Calculated properties

At the MACE-MPA-0+D3(BJ) (machine-learned potential) level, GaAlN2 (Cm) shows a volume per atom of 10.9 Å^3/atom.
According to LDA, ferroelectric NbLiO₃ has a computed VBM–CBM gap of 3.48 eV. Experimentally, NbLiO3 (R3c) has an optical gap of 3.83 eV (optical absorption).